Formula, Space group, Functional, Volume per atom [Å³/atom], observed
Mg2CoWO6, C2/m, r2SCAN+U, 11, -
Sn6Ge, P4/mmm, DFT (r2SCAN), 27, -
MgMnZr2O5N, "P31m, No. 157", r2SCAN+U, 12, -
Cs2Ga6Ge3Te14, P-3m1, r2SCAN+rVV10, 34, "volume = 33.63 Å³/atom (293 K, diffraction)"